First-principles data

We ran r2SCAN+rVV10 on Cd2OTe (space group I-42d) ((001) plane strained biaxially by +3%, remaining dimensions unchanged) and found that its average DOS within approximately ±0.2 eV of the Fermi level is 0.149 states/eV per atom.
We ran DFT-r2SCAN on La2Zn3Al (space group Cm) and found that its density is 6.146 g/cc, its mean distance to the closest neighbouring atom is 2.803 Å, its length of lattice vector a is 10.67 Å, its length of lattice vector b is 4.666 Å, its c-axis length is 7.504 Å and its conventional unit-cell parameter β is 133.6 degrees.
We ran DFT-PBEsol on ScRhAg2 (space group I4/mmm) and found that its second-order elastic constant C13 is 99.21 GPa, its second-order elastic constant C33 is 187.7 GPa, its second-order elastic constant C44 is 69.84 GPa, its Drude ħω_p (rms average over x, y and z) is 4.106 eV, its ωp (basal plane) is 3.643 eV and its c-axis Drude plasma frequency is 4.902 eV.
We ran DFT-r2SCAN on NbRu3 (space group P6_3/mmc) and found that its average DOS within approximately ±0.2 eV of the Fermi level is 1.293 states/eV per atom.
When Mg2GeS4 (space group I-42m) is calculated with DFT-HSE06 (remark: doubtful), the mh* (harmonic average over directions) is 1.581 m_e.
When TaTiSi2 (space group Amm2) is calculated with DFT-HSE06, the mean atomic volume is 15 Å³ per atom.
We ran MS1 on Fe2Co3 (space group I4/mmm) and found that its net spin moment is 2.2 μB/atom.
When Mg3ZnO4 (space group Pmm2) (-1.5% (001) biaxial strain) is calculated with Hartree-Fock, the calculated band gap is 12.2 eV.
We ran DFT (LDA) on SrS2 (space group I4/mcm) and found that its mean atomic volume is 22 Å³ per atom.
We ran DSH on rhombohedral MoS2 and found that its calculated band gap is 1.5 eV.
We ran DFT-r2SCAN on GaSbO4 (space group P2/c) and found that its mean atomic volume is 11 Å³ per atom.
We ran DFT-HSE06 on CaLu2AlO (space group P4/mmm) (on the lattice of CaY2AlO) and found that its average DOS within approximately ±0.2 eV of the Fermi level is 0.444 states/eV per atom.
When Cs2LiBiCl6 (space group Fm-3m) is calculated with DFT (LDA), the mean atomic volume is 27 Å³ per atom.
When TaAgCo4 (space group F-43m) is calculated with DFT-r2SCAN (remark: doubtful), the lowest q = 0 optical phonon frequency ν_opt (minus sign if imaginary) is -76.41 1/cm.
When In4NAs3 (space group Amm2) is calculated with MACE-MPA-0 (machine-learned potential), the lowest q = 0 optical phonon frequency ν_opt (minus sign if imaginary) is 42.23 1/cm.
We ran PBEsol+SOC on CrGe4 (space group Im-3m) and found that its average DOS within approximately ±0.2 eV of the Fermi level is 0.638 states/eV per atom, its largest on-site spin moment is 1.577 μB and its maximum absolute m_orb over all atomic sites is 0.012 μB.
When In5Al2Sb7 (space group R3m) is calculated with HLE16 (remark: doubtful: the gap is so narrow that the bands may be crossed or inverted), the calculated band gap is 0.0 eV.
When TaTi2SiC4 (space group P3m1) is calculated with DFT-HSE06, the ΔHf is -0.2 eV atom⁻¹.
We ran DFT-r2SCAN on Sc5Ga3N8 (space group R-3m) (keeping the Sc5Al3N8 lattice) and found that its mean distance to the closest neighbouring atom is 2.156 Å and its mean distance d_avg of the 6 nearest atoms from the Ga site is 2.128 Å.
When BaSrCrTaO6 (space group F-43m) (at 2 GPa) is calculated with mTASK (remark: not the ground state), the net spin moment is 0.3 μB/atom.
We ran DFT (LDA) on A15 Ti3Au and found that its mean atomic volume is 16 Å³ per atom. In experiments on it, the volume is 16.54 Å³/atom (diffraction).
We ran rev-vdW-DF2 on Hf3TiN4 (space group P4/mmm) and found that its mean atomic volume is 11 Å³ per atom.
When PdCuIn2 (space group Fm-3m) is calculated with MACE-MPA-0 (machine-learned potential), the lowest q = 0 optical phonon frequency ν_opt (minus sign if imaginary) is 66.54 1/cm.
We ran rVV10 on MoO2I2 (space group Cc) (keeping the MoO2Br2 lattice) and found that its calculated band gap is 0.2 eV.